{"compound": "NaTlI", "space_group": "No. 63", "method": "r2SCAN+rVV10", "mean atomic volume [Å³ per atom]": 32.6}
{"compound": "Ba2NF", "space_group": "R-3m", "method": "r²SCAN", "calculated VBM–CBM gap [eV]": 1.20}
{"compound": "half-Heusler LiMgAs", "method": "r²SCAN", "highest zone-centre vibrational wavenumber excluding the longitudinal-optical (LO) shift [cm-1]": 327, "position of the strongest IR band [cm-1]": 250, "fraction of the total IR intensity in the strongest line [%]": 89, "IR intensity of the strongest mode [km/mol per formula unit]": 909, "ΣI_IR/V (all modes) [km/mol per Å³]": 17.37}
{"compound": "Ba3Pb5S8", "space_group": "No. 160", "method": "r2SCAN+rVV10", "mean atomic volume [Å³ per atom]": 28.9}
{"compound": "Rb2GeIBr3", "space_group": "No. 8", "method": "HSE", "calculated minimum direct energy gap [eV]": 1.71}
{"compound": "K2Au", "space_group": "No. 139", "system": "wavelength: 633, thickness: 10", "method": "PBE, for the best-conducting or the mean polarisation", "lowest plasmon resonance energy (max-conductivity or avg. polarization) [eV]": 1.89}
{"compound": "Mg2PdAl", "space_group": "No. 194", "system": "wavelength: 532, thickness: 10", "method": "PBEsol, from the optical spectrum", "intraband plasma frequency [eV]": 6.04}
{"compound": "BaCu2Al", "space_group": "R-3m", "method": "r2SCAN, from the optical spectrum", "intraband plasma frequency [eV]": 5.18}
{"compound": "RbLuHgSe3", "space_group": "No. 63", "method": "r²SCAN", "high-frequency dielectric constant ε_∞": 5.72}
{"compound": "BaInGeH", "space_group": "No. 156", "method": "HSE", "mean atomic volume [Å³ per atom]": 23.8}
{"compound": "NbSbO4", "space_group": "No. 2", "experimental value": "NbSbO4 (Pna21): volume = 13.47 Å³/atom (diffraction)", "method": "r²SCAN", "mean atomic volume [Å³ per atom]": 14.3}
{"compound": "SrCaTi2O6", "space_group": "No. 146", "method": "r²SCAN", "calculated volume deformation potential of the minimum direct band gap [eV]": 4.56}
{"compound": "Ba2Ge2HF", "space_group": "No. 38", "method": "r²SCAN", "ΔE_f [eV atom⁻¹]": -1.45}
{"compound": "Li2Mg2In", "space_group": "No. 160", "method": "GGA-PBEsol", "shear modulus μ [GPa]": 18, "modulus of elasticity [GPa]": 46}
{"compound": "Sc2Al", "space_group": "P63/mmc", "method": "r²SCAN", "density [g cm⁻³]": 3.04, "E_compound − E_competing phases [meV per atom]": -22, "crystal binding energy relative to isolated atoms [eV atom⁻¹]": 4.26, "DOS(E_F) [per eV per atom]": 0.90}
{"compound": "CaBN", "space_group": "Cmcm", "method": "GGA-PBEsol", "ω_log [meV]": 37.2, "λ_L (clean limit) [nm]": 64, "superconducting coherence length in the clean limit [nm]": 1406, "electron–phonon coupling constant times mean square phonon energy [meV²]": 946}
{"compound": "RbMo3S3", "space_group": "No. 176", "method": "r2SCAN, for the best-conducting or the mean polarisation", "photon energy for an interband contribution of 1 to the imaginary permittivity (light polarized along the best-conducting direction or polarization-averaged) [eV]": 2.11, "lowest plasmon resonance energy (max-conductivity or avg. polarization) [eV]": 0.85}
{"compound": "IrAsSe", "space_group": "No. 31", "method": "PBE with spin-orbit coupling", "DFT-PBE energy separation of the spin-split bands at the VB edge [meV]": 7, "conduction-band-edge spin splitting Δ_c (PBE) [meV]": 158, "uniaxial fraction of the spin texture at the conduction band minimum in PBE [%]": 100, "overall share of the conduction edge's spins on one axis in PBE [%]": 100, "GGA-PBE valley splitting energy at the top of the valence band [meV]": 0.000}
{"compound": "Li3LuI6", "space_group": "No. 12", "method": "r2SCAN+rVV10", "net magnetization [μB/atom]": 0.00}
{"compound": "PdCu4Zn2", "space_group": "No. 139", "method": "r²SCAN", "mean atomic volume [Å³ per atom]": 12.5}
{"compound": "CaY2Te3", "space_group": "No. 194", "method": "r2SCAN+rVV10", "fraction of incident solar radiation absorbed by a flat surface [%]": 61, "quasi-static Q_LSPR (−ε_1/ε_2) at 633 nm": 0.00, "reflectance at 633 nm [%]": 20, "luminous transmittance in daylight (200 nm film) [%]": 4, "reflectance contrast between polarisations at 633 nm [points]": 14}
{"compound": "rhombohedral La2NiMnO6", "space_group": "No. 148", "experimental value": "La2NiMnO6 (cation-ordered double perovskite, P21/c): saturation moment per atom = 0.45 μB (powder, 5 K, magnetometry); La2NiMnO6 (double perovskite): ordered moment = 3 μB (ceramic, for Mn, neutron diffraction)", "method": "r2SCAN+U", "largest local moment [μ_B]": 2.73, "J_s [T]": 0.50, "FM stabilisation energy against the most favourable competing order [meV per magnetic atom]": 25}
{"compound": "Hf3CdC", "space_group": "Pm-3m", "method": "GGA-PBE", "mean atomic volume [Å³ per atom]": 18.4}
{"compound": "CuGaSi2P4", "space_group": "No. 31", "method": "r²SCAN", "mean atomic volume [Å³ per atom]": 18.4}